1. Mo₂NbCN₂ in P3m1: PBEsol elastic stiffness constant C33 766.1 GPa, elastic stiffness constant C44 194.1 GPa, ħω_p (directional average) 3.988 eV, ωp (basal plane) 4.316 eV, intraband plasma frequency ωp (E ∥ c) 3.235 eV, ρ0λ averaged over transport directions 13.41 10⁻¹⁶ Ω m²
2. CuAu-ordered GaAlN2 in P-4m2, +0.5% biaxial strain in the (001) plane: PBEsol elastic stiffness constant C33 264.4 GPa, elastic stiffness constant C44 161.9 GPa, strain energy 0.336 meV per atom, polycrystalline Poisson's ratio ν (Hill average) 0.258, polycrystalline P-wave velocity 8.492 km/s, isotropic aggregate VS 4.850 km/s
3. geikielite (MgTiO3) in R-3, at 2.5 GPa: PBEsol elastic stiffness constant C33 278.6 GPa, elastic stiffness constant C44 85.80 GPa, polycrystalline Poisson's ratio ν (Hill average) 0.287, polycrystalline P-wave velocity 8.813 km/s, isotropic aggregate VS 4.820 km/s, elastic-constant Debye temperature TD 741.4 K; vs observed: MgTiO3 (R-3) at ambient pressure: Debye temperature = 687 K (from elastic constants, from the density and sound velocities measured by Liebermann); MgTiO3 (ilmenite structure, R-3) at ambient pressure: longitudinal speed of sound = 8.38 km/s (polycrystal), transverse speed of sound = 4.49 km/s (polycrystal)
4. Nb₃CN₂ in I4/mmm: PBEsol elastic stiffness constant C33 703.4 GPa, elastic stiffness constant C44 113.1 GPa, ħω_p (directional average) 8.729 eV, ωp (basal plane) 9.318 eV, intraband plasma frequency ωp (E ∥ c) 7.413 eV, ρ0λ averaged over transport directions 5.543 10⁻¹⁶ Ω m²
5. Ti₂NbCN₂ in I4/mmm: PBEsol elastic stiffness constant C33 689.1 GPa, elastic stiffness constant C44 170.6 GPa, ħω_p (directional average) 6.442 eV, ωp (basal plane) 7.322 eV, ρ0λ averaged over transport directions 8.383 10⁻¹⁶ Ω m², ρ0λ within the basal plane 6.580 10⁻¹⁶ Ω m²
6. TaHf₂C₃ in P-3m1: r²SCAN elastic stiffness constant C33 550.1 GPa, elastic stiffness constant C44 226.9 GPa, ħω_p (directional average) 5.266 eV, ωp (basal plane) 5.369 eV, intraband plasma frequency ωp (E ∥ c) 5.052 eV, ρ0λ averaged over transport directions 14.05 10⁻¹⁶ Ω m²
7. Pt₂Al₃ in P-3m1: PBEsol elastic stiffness constant C33 314.9 GPa, elastic stiffness constant C44 81.14 GPa, polycrystalline Poisson's ratio ν (Hill average) 0.292, polycrystalline P-wave velocity 5.274 km/s, isotropic aggregate VS 2.860 km/s, elastic-constant Debye temperature TD 378.0 K
8. NiSb in P6₃/mmc, at the lattice parameters of NiAs: PBEsol elastic stiffness constant C33 384.1 GPa, elastic stiffness constant C44 166.5 GPa, maximum atom-resolved spin moment 0.000 μ_B, polycrystalline Poisson's ratio ν (Hill average) 0.370, polycrystalline P-wave velocity 6.269 km/s, isotropic aggregate VS 2.844 km/s
9. KO in P6₃/mmc: PBEsol elastic stiffness constant C33 31.62 GPa, elastic stiffness constant C44 18.54 GPa, polycrystalline Poisson's ratio ν (Hill average) 0.281, polycrystalline P-wave velocity 4.541 km/s, isotropic aggregate VS 2.506 km/s, elastic-constant Debye temperature TD 319.1 K
10. SrCu₂Si₂ in I4/mmm: PBEsol elastic stiffness constant C33 168.2 GPa, elastic stiffness constant C44 67.84 GPa, polycrystalline Poisson's ratio ν (Hill average) 0.235, polycrystalline P-wave velocity 5.743 km/s, isotropic aggregate VS 3.382 km/s, elastic-constant Debye temperature TD 435.0 K
11. AlBP₂ in R3m, +1.6% uniaxial deformation along [0001]: PBEsol elastic stiffness constant C33 268.6 GPa, elastic stiffness constant C44 60.35 GPa, strain energy 3.205 meV per atom, uniaxial stress (tension positive) 4.071 GPa, polycrystalline Poisson's ratio ν (Hill average) 0.215, polycrystalline P-wave velocity 8.775 km/s
12. 2H-CuYO2 in P63/mmc: PBEsol elastic stiffness constant C33 287.2 GPa, elastic stiffness constant C44 13.37 GPa, polycrystalline Poisson's ratio ν (Hill average) 0.374
13. wurtzite BeO in P63mc, at 20 GPa: PBEsol elastic stiffness constant C33 584.0 GPa, elastic stiffness constant C44 147.1 GPa, polycrystalline Poisson's ratio ν (Hill average) 0.259, polycrystalline P-wave velocity 12.55 km/s, isotropic aggregate VS 7.157 km/s, elastic-constant Debye temperature TD 1278 K; vs observed: BeO (P63mc) at ambient pressure: Poisson's ratio = 0.201 (isotropic average of measured elastic constants), longitudinal speed of sound = 12.16 km/s (298 K), transverse speed of sound = 7059 m/s (ceramic, 99.5% pure, density 2.86 g/cm3, goniometric acoustic velocity), Debye temperature = 1200 K (calorimetric, from low-temperature specific heat); BeO (bromellite, P63mc) at ambient pressure: C33 = 494 GPa, C44 = 153 GPa
14. SrCd₂As₂ in P-3m1: PBEsol elastic stiffness constant C33 85.30 GPa, elastic stiffness constant C44 26.27 GPa, polycrystalline Poisson's ratio ν (Hill average) 0.260, polycrystalline P-wave velocity 3.938 km/s, isotropic aggregate VS 2.244 km/s, elastic-constant Debye temperature TD 253.7 K
15. 2H-SnS₂, at 3 gigapascals: PBE+D3(BJ) elastic stiffness constant C33 62.37 GPa, elastic stiffness constant C44 20.92 GPa, polycrystalline Poisson's ratio ν (Hill average) 0.275; vs observed: SnS2 (2H (also labelled 1T), trigonal berndtite, P-3m1) at ambient pressure: C33 = 39 GPa (single crystal, 295 K, rho*v_L^2 from time-domain Brillouin scattering velocity)
16. YScInN₃ in P3m1: PBEsol elastic stiffness constant C33 344.1 GPa, elastic stiffness constant C44 88.12 GPa, polycrystalline Poisson's ratio ν (Hill average) 0.261, polycrystalline P-wave velocity 7.143 km/s, isotropic aggregate VS 4.060 km/s, elastic-constant Debye temperature TD 577.0 K
17. Ge₅C in I-4m2: PBEsol elastic stiffness constant C33 148.6 GPa, elastic stiffness constant C44 67.65 GPa, polycrystalline Poisson's ratio ν (Hill average) 0.243, Vickers hardness (empirical model) 8.166 GPa, polycrystalline P-wave velocity 5.365 km/s, isotropic aggregate VS 3.127 km/s
18. CO₂-V: PBEsol elastic stiffness constant C33 302.6 GPa, elastic stiffness constant C44 166.9 GPa, polycrystalline Poisson's ratio ν (Hill average) 0.168, polycrystalline P-wave velocity 9.914 km/s, isotropic aggregate VS 6.265 km/s, elastic-constant Debye temperature TD 1042 K; vs observed: CO2 (Pa-3): Poisson's ratio = 0.26 (80 K), longitudinal speed of sound = 2.9 km/s (80 K, sound velocity measurement by Yamashita and Kato), transverse speed of sound = 1.65 km/s (80 K, sound velocity measurement by Yamashita and Kato), Debye temperature = 151.8 K (calorimetric, low-temperature limit)
19. Rb₃NbO₈ in I-42m: PBEsol elastic stiffness constant C33 43.25 GPa, elastic stiffness constant C44 10.35 GPa, polycrystalline Poisson's ratio ν (Hill average) 0.304, polycrystalline P-wave velocity 3.596 km/s, isotropic aggregate VS 1.910 km/s, elastic-constant Debye temperature TD 249.6 K
20. A-type La₂O₃, at 6 gigapascals: PBEsol elastic stiffness constant C33 148.0 GPa, elastic stiffness constant C44 78.53 GPa, polycrystalline Poisson's ratio ν (Hill average) 0.339, polycrystalline P-wave velocity 5.545 km/s, isotropic aggregate VS 2.736 km/s, elastic-constant Debye temperature TD 368.6 K; vs observed: La2O3 (P-3m1) at ambient pressure: Debye temperature = 433 K
21. InAlSb₂ in P-4m2: PBEsol elastic stiffness constant C33 69.36 GPa, elastic stiffness constant C44 31.61 GPa, polycrystalline Poisson's ratio ν (Hill average) 0.283, Vickers hardness (empirical model) 3.699 GPa, polycrystalline P-wave velocity 4.012 km/s, isotropic aggregate VS 2.208 km/s
22. AgAlS₂ in P3m1: PBEsol elastic stiffness constant C33 197.0 GPa, elastic stiffness constant C44 24.09 GPa, polycrystalline Poisson's ratio ν (Hill average) 0.322, polycrystalline P-wave velocity 5.415 km/s, isotropic aggregate VS 2.775 km/s, elastic-constant Debye temperature TD 353.9 K
23. HfRuPtSi2 in I-4m2: r²SCAN elastic stiffness constant C33 383.4 GPa, elastic stiffness constant C44 77.39 GPa, ħω_p (directional average) 5.037 eV, ωp (basal plane) 4.404 eV, intraband plasma frequency ωp (E ∥ c) 6.110 eV, ρ0λ averaged over transport directions 13.49 10⁻¹⁶ Ω m²
24. AlB2-type ZrB₂: PBEsol elastic stiffness constant C33 454.3 GPa, elastic stiffness constant C44 265.7 GPa, polycrystalline Poisson's ratio ν (Hill average) 0.132, polycrystalline P-wave velocity 9.637 km/s, isotropic aggregate VS 6.275 km/s, elastic-constant Debye temperature TD 948.3 K; vs observed: C33 = 436.1 GPa (single crystal, 300 K), C44 = 247.5 GPa (single crystal, 300 K), Poisson's ratio = 0.144 (AlB2 type), Debye temperature = 585 K (calorimetric, low temperature, acoustic modes only convention, low-temperature heat capacity)